First-principles data

compound  symmetry  system  experiment  method  remark  result
ordered Sr0.5Ca0.5WO4  I-4, no. 82  -  -  r2SCAN  -  average volume per atom 13.8 Å^3/atom
CaRuNiSi2  I-4m2, no. 119  using the CaRuPtSi2 cell parameters  -  r2SCAN  -  room-temperature resistivity 16.7 μΩ·cm
PdSi  Pm-3m, no. 221  -  -  r2SCAN  -  D(E) averaged from about 0.2 eV below to about 0.2 eV above E_F 0.315 states/eV per atom; Fermi-surface average of v_F 9.608 10⁵ m/s
A15 Mo  -  -  Mo (Im-3m): volume 15.57 Å³/atom (diffraction)  r2SCAN  -  average volume per atom 15.9 Å^3/atom
SrRhGa  P4/nmm  +1.5% biaxial strain in the (001) plane, other dimensions held  -  HSE06  -  computed energy gap 0.00 eV
LaSc2Ga3  P4/mmm  +1.6% biaxial strain in the (001) plane  -  PBEsol  -  lowest q = 0 optical phonon frequency ν_opt (minus sign if imaginary) 76.42 cm⁻¹
PbB2Se3S  C2, no. 5  -  -  PBEsol  -  average volume per atom 20.8 Å^3/atom
HRhS2  Pmn2_1, no. 31  -  -  rVV10  -  bulk modulus B 45 GPa
NiCu4  I4/m, no. 87  (001) in-plane biaxial strain of -2.4%  -  HSE06  -  D(E) averaged from about 0.2 eV below to about 0.2 eV above E_F 0.290 states/eV per atom; E_strained − E_unstrained 7.538 meV/atom; average in-plane normal stress (+ tensile, − compressive) -4.633 GPa
MgAu2Se4  I4_1/a, no. 88  -  -  HSE06  -  average volume per atom 22.2 Å^3/atom
Ca2ZnO2Br2  C2/m, no. 12  -  -  r²SCAN+D3(BJ)-ATM  without LO-TO splitting  highest optical phonon frequency at Γ 680 cm⁻¹
ordered CdS0.6Se0.4  R-3m, no. 166  -  -  PET-MAD-S 1.6 (machine-learned potential)  -  lowest q = 0 optical phonon frequency ν_opt (minus sign if imaginary) 44.00 cm⁻¹
MgPt2Ga  P4/mmm  -  -  HSE06  -  lowest q = 0 optical phonon frequency ν_opt (minus sign if imaginary) 83.79 cm⁻¹
ordered Sc0.25In0.25Al0.5N  P2/m, no. 10  -  -  TASK  doubtful  hole conductivity effective mass (directional harmonic mean) 0.585 mₑ
MgCu2B2  I4/mmm, no. 139  -  -  PBEsol  -  out-of-plane (c-axis) ρλ product 9.518 10⁻¹⁶ Ω m²; VRH Poisson's ratio 0.316; isotropic aggregate V_P 6.631 km/s; v_t (polycrystal) 3.443 km/s; Debye characteristic temperature from elastic data 525.2 K
CaAl2As2  R-3m, no. 166  -  -  PBEsol  -  G_H 39.90 GPa; E_VRH 98.49 GPa; elastic modulus C11 125.6 GPa; elastic modulus C12 29.63 GPa; elastic modulus C13 34.32 GPa; elastic modulus C33 108.9 GPa